Q: What does r²SCAN give for orthorhombic Ti$_{2}$SbN (#63)?
A: The volume is 16.6 Å³/atom.

Q: What does r²SCAN give for Re25Co3B12 (Pm)?
A: The volume is 11.6 Å³/atom.

Task: estimate the r²SCAN result for Ni2PtSi6 (C2/c).
Answer: volume 14.0 Å³/atom

Q: What does r²SCAN give for monoclinic PdGa$_{5}$Al$_{3}$O$_{14}$ (palladium gallium aluminum oxide) (#8)?
A: The volume is 10.4 Å³/atom.

Task: estimate the r²SCAN result for ScNbC2 (R-3m).
Answer: volume 11.8 Å³/atom

Q: What does r²SCAN give for triclinic ordered Na$_{2}$Ba$_{0.75}$Sr$_{0.25}$MgP$_{2}$O$_{8}$ (#2)?
A: The volume is 12.0 Å³/atom.

Q: What does GGA-PBEsol give for cubic Y$_{6}$Zr$_{21}$C$_{26}$ (yttrium zirconium carbide) (#225)?
A: The volume is 13.5 Å³/atom.

Task: estimate the r²SCAN result for rhombohedral BaBiO$_{3}$ (barium bismuthate) (#148).
Answer: volume 18.1 Å³/atom
Experimentally, BaBiO3 (C2/m) has a volume of 16.42 Å³/atom (diffraction).

Task: estimate the r2SCAN+rVV10 result for rhombohedral Cs$_{7}$Rb$_{2}$Ag$_{3}$As$_{2}$I$_{6}$ (#166).
Answer: volume 40.5 Å³/atom

Q: What does r2SCAN+rVV10 give for monoclinic La$_{3}$RhC$_{4}$ (lanthanum rhodium carbide) (#12)?
A: The volume is 17.6 Å³/atom.

Q: What does r2SCAN+rVV10 give for cubic SnTe (tin telluride) (#221)?
A: The volume is 28.6 Å³/atom.
In experiments on SnTe (Fm-3m), the volume is 31.45 Å³/atom (diffraction).

Task: estimate the r²SCAN result for orthorhombic Nd$_{2}$SmPa$_{3}$O$_{12}$ (neodymium samarium protactinium oxide) (#74).
Answer: volume 13.5 Å³/atom

Task: estimate the r2SCAN+rVV10 result for monoclinic SbP$_{8}$ (#12).
Answer: volume 21.5 Å³/atom

Q: What does r2SCANh give for rhombohedral AuTi$_{2}$Ta(PO$_{4}$)$_{6}$ (#146)?
A: The volume is 13.1 Å³/atom.

Q: What does r²SCAN give for rhombohedral LaInSbN (#160)?
A: The volume is 25.3 Å³/atom.

Q: What does r²SCAN give for monoclinic CsGaH$_{3}$ (cesium gallium hydride) (#12)?
A: The volume is 22.4 Å³/atom.

Q: What does r²SCAN give for Ru3Ta4O14 (P42/mnm)?
A: The volume is 11.3 Å³/atom.

Task: estimate the r²SCAN result for trigonal KNb$_{2}$CS$_{2}$ (#164).
Answer: volume 17.0 Å³/atom

Task: estimate the r²SCAN result for monoclinic KWO$_{3}$F (#11).
Answer: volume 16.0 Å³/atom

Q: What does r²SCAN give for monoclinic Ti$_{2}$V$_{4}$O$_{13}$ (titanium vanadium oxide) (#12)?
A: The volume is 11.7 Å³/atom.

Task: estimate the r²SCAN result for RbV12S4 (Cmmm).
Answer: volume 16.2 Å³/atom

Q: What does r²SCAN give for CoTeSe (Pbca)?
A: The volume is 19.7 Å³/atom.

Q: What does r²SCAN give for rhombohedral Hf$_{2}$Zr$_{7}$N$_{10}$ (hafnium zirconium nitride) (#166)?
A: The volume is 12.2 Å³/atom.

Task: estimate the r²SCAN result for orthorhombic Zr$_{2}$Ge$_{2}$SbTe (#51).
Answer: volume 21.5 Å³/atom